PtNiMnTa (No. 47)
functional: r2SCAN + spin-orbit coupling
orbital contribution to the Mn magnetic moment with spins oriented along the a axis: -0.001 Bohr magnetons
orbital contribution to the Ni magnetic moment with spins oriented along the a axis: -0.010 Bohr magnetons
orbital contribution to the Pt magnetic moment with spins oriented along the a axis: 0.018 Bohr magnetons
m_orb(Mn) for M ∥ b: 0.013 Bohr magnetons

SrNa2P4O12 (No. 125), at 300 K
functional: r2SCAN meta-GGA
lattice heat conductivity: 1.9 W/m-K
monoisotopic lattice thermal conductivity: 1.9 W/m-K
κph with boundary scattering for 100 nm grains: 1.6 W/m-K
specific-heat-weighted anharmonic phonon linewidth in percent of frequency: 3.8

Ti6Pd5Au (Immm), 197Au Mössbauer spectrum
functional: r2SCAN meta-GGA
quadrupole splitting ΔEQ of Au: -1.21 mm/s
Vzz(Au): -11.4 ×10²¹ V/m²
(Vxx − Vyy)/Vzz at the Au site: 0.01

In5Sb (No. 65)
functional: r2SCAN meta-GGA
energy above the convex hull: 100 meV/atom

C7H5KOS (No. 15), CB electrons
functional: r2SCAN + spin-orbit coupling
peak relaxation-time-normalized power factor at room temperature: 4.0 ×10¹⁰ W/(m K² s)
peak relaxation-time-normalized power factor at 600 K: 7.0 ×10¹⁰ W/(m K² s)

TaCoNi2 (I4/mmm)
functional: r2SCAN + spin-orbit coupling
tantalum orbital moment m_orb for S ∥ c: 0.005 Bohr magnetons
Ta orbital magnetic moment (spin quantization axis along [1 −1 0]): 0.000 Bohr magnetons

glassy LaO (atomic ratio La:O = 40:60), interstitial Ni, mean over sites
functional: HSE06 hybrid DFT
remark: this method failed its lab check; a learned potential made the glass; the carrier often lies away from the defect
trap level Et − Ev (4+/3+): 1.09 eV
trap depth Ec − Et (4+/3+): 3.68 eV
trap level Et − Ev (4+/2+): 1.05 eV
trap depth Ec − Et (4+/2+): 3.72 eV

Pt3IrNi2 (No. 65)
functional: r2SCAN + spin-orbit coupling
magnetocrystalline anisotropy energy per unit volume: 0.10 MJ/m³
magnetic anisotropy energy (MAE): 0.026 meV per magnetic atom

brownmillerite In2Ba2O5, substitutional Mg on the In site, site 4b at 0.25 0.56 0.03, in the growth that favours it most
functional: r2SCAN with HSE06 band edges
E_form (EF at midgap): 0.63 eV

Ca8PN4 (No. 216)
functional: r2SCAN meta-GGA
energy above the convex hull: 103 meV/atom
cohesive energy per atom: 3.97 eV/atom

α-IrLi2O3
functional: optB88-vdW
computed Eg (direct): 0.32 eV
experimental value: band gap = 0.34 eV (optical conductivity onset)

YSc (Pmma)
functional: r2SCAN meta-GGA
⟨q_Bader⟩(Sc): -0.52 e

Ba6GeP2 (No. 12)
functional: HSE06 hybrid DFT
computed band gap: 0.49 eV

GaHg2CuSe4 (No. 121)
functional: GW (G0W0@HSE06)
computed Eg (direct): 0.65 eV

IrY2La (No. 62), iridium-193 Mössbauer spectra
functional: r2SCAN meta-GGA
Ir Mössbauer isomer shift with respect to iridium metal: 2.65 mm/s
quadrupole splitting ΔEQ of Ir: 5.34 mm/s
Vzz(Ir): 33.8 ×10²¹ V/m²
(Vxx − Vyy)/Vzz at the Ir site: 0.38

Ru3MnHf4 (No. 47)
functional: r2SCAN + spin-orbit coupling
magnetocrystalline anisotropy energy per unit volume: 0.0062 MJ/m³
magnetic anisotropy energy (MAE): 0.0051 meV per magnetic atom

Ga5FeSc (No. 123)
functional: r2SCAN meta-GGA
Neel temperature: 884 K
Weiss constant θ: -447 K
maximum magnon velocity: 170 km/s

AlMnAc3S7 (No. 173)
functional: r2SCAN meta-GGA
magnetic transition temperature (MFA): 322 K
Weiss constant θ: -325 K
energy span of the magnon dispersion: 34 meV
maximum magnon velocity: 16 km/s
minimum spin-wave velocity: 0.60 km/s

Zr2PtSi2 (C2/m)
functional: r2SCAN meta-GGA
Vzz(Pt): 13.2 ×10²¹ V/m²
(Vxx − Vyy)/Vzz at the Pt site: 0.92

Zn2Au2Y (No. 139)
functional: r2SCAN meta-GGA
Vzz(Au): -21.6 ×10²¹ V/m²
(Vxx − Vyy)/Vzz at the Au site: 0.00
size of the Au NMR quadrupolar coupling CQ: 286 MHz
highest Au NQR frequency: 143 MHz

In0.3125Ga0.6875N/GaN on ZnO(0001)
functional: HSE06 + spin-orbit coupling
remark: this method failed a lab check: barrier for holes
VBO (In0.3125Ga0.6875N − GaN): 0.206 eV

LaMg5Pt2 (Immm)
functional: r2SCAN meta-GGA
Vzz(Pt): -9.03 ×10²¹ V/m²
(Vxx − Vyy)/Vzz at the Pt site: 0.10

monoclinic ZrO2 (No. 14), substitutional Ca on the Zr site next to substitutional N on the O site
functional: PBE0
remark: Ca_Zr–N_O(+5) may not be converged
trap level Et − Ev (5+/3+): 0.91 eV

PtPd6Mg3 (No. 11)
functional: r2SCAN meta-GGA
Vzz(Pt): -4.22 ×10²¹ V/m²
(Vxx − Vyy)/Vzz at the Pt site: 0.43

TaSrO2N (No. 46)
functional: r2SCAN shifted to the HSE06 gap
absorption coefficient at 589 nm from direct transitions: 6.5 per μm

EuSi2/ZnSe (001) contact
functional: r2SCAN meta-GGA
areal energy density of the interface: -0.63 J/m2

Ag2IrLa4 (No. 12)
functional: r2SCAN meta-GGA
(ρλ)_max (worst transport axis): 34.9 ×10⁻¹⁶ Ω m²

Ni9MnCr2 (No. 123)
functional: r2SCAN + spin-orbit coupling
chromium orbital moment m_orb for S ∥ c: 0.015 Bohr magnetons
manganese orbital moment m_orb for S ∥ c: 0.015 Bohr magnetons
orbital contribution to the Cr magnetic moment with spins oriented along the a axis: 0.014 Bohr magnetons
orbital contribution to the Mn magnetic moment with spins oriented along the a axis: 0.014 Bohr magnetons

trigonal GeSb2Te4
functional: HSE06 + spin-orbit coupling
Seebeck tensor component Saa at 600 K without doping: 37 μV/K
Seebeck tensor component Saa at 900 K without doping: 22 μV/K

FeKRbO3 (No. 2)
functional: r2SCAN meta-GGA
magnetic transition temperature (MFA): 344 K
Weiss constant θ: -344 K
energy span of the magnon dispersion: 46 meV
maximum magnon velocity: 18 km/s
minimum spin-wave velocity: 0.43 km/s

Al3Fe4Si (No. 123)
functional: r2SCAN + spin-orbit coupling
magnetocrystalline anisotropy energy per unit volume: 0.23 MJ/m³
magnetic anisotropy energy (MAE): 0.067 meV per magnetic atom

NaGaO2 (Pna21), Mn on Ga's site, in the growth that favours it most
functional: r2SCAN with HSE06 band edges
formation energy at the VBM for charge state +1: -1.18 eV
formation energy at the VBM for charge state 0: 1.25 eV